DFT results

When rutile GeO2 in P42/mnm (+1.6% biaxial strain in the (001) plane) is calculated with DFT-PBEsol, the computed smallest direct gap is 1.844 eV. Measurements on unstrained GeO2 (rutile, P42/mnm) find a band gap of 4.68 eV (10 K, optical absorption).
We ran HSE06@PBE on InGaAl2N4 in Pm (+1.5% uniaxial strain along [100]) and found that its computed smallest direct gap is 2.736 eV.
We ran DFT-HSE06 on HfSnTe2Se2 in C2 (+1.5% uniaxial strain along [100], other dimensions held) and found that its computed smallest direct gap is 1.019 eV.
When rhombohedral AgSbO3 in R-3, no. 148 (in the NaSbO3 lattice) is calculated with DFT-PBE (remark: doubtful: the gap is so narrow that the bands may be crossed or inverted), the computed smallest direct gap is 0.084 eV. As measured, unstrained AgSbO3 (Fd-3m) has a band gap of 2.3 eV (powder, spectroscopic ellipsometry).
When monoclinic PbSnSSe in Pm, no. 6 (-1.5% uniaxial strain parallel to [010]) is calculated with TPSS, the computed smallest direct gap is 0.895 eV.
When tetragonal Sn2SrPbO6 in P4mm, no. 99 is calculated with HSE06@PBE, the computed smallest direct gap is 3.400 eV.
We ran PBE0@PBE on Mg7ZnSe6Te2 in Amm2 and found that its computed smallest direct gap is 3.297 eV.
When InAl3P4 in Pm (at 1 GPa) is calculated with GLLB-SC, the computed smallest direct gap is 2.852 eV.
We ran DFT-HSE06 on hexagonal HgS in P63mc, no. 186 and found that its computed smallest direct gap is 0.370 eV. Experiment gives HgS (α (cinnabar, hexagonal), P3121) a band gap of 2.0 eV.
When tetragonal InGaN2 in P-4m2, no. 115 is calculated with PBE+D3(BJ), the computed smallest direct gap is 0.281 eV. In experiments on In0.5Ga0.5N (alloy, wurtzite, P63mc), the band gap is 1.75 eV (film, 295 K, optical absorption).
When tetragonal SnPbO2 in P4mm, no. 99 (-2% uniaxial strain parallel to [001]) is calculated with GLLB-SC, the computed smallest direct gap is 2.378 eV.
We ran HSE06@PBE on Na2SeO in P31m and found that its computed smallest direct gap is 2.396 eV.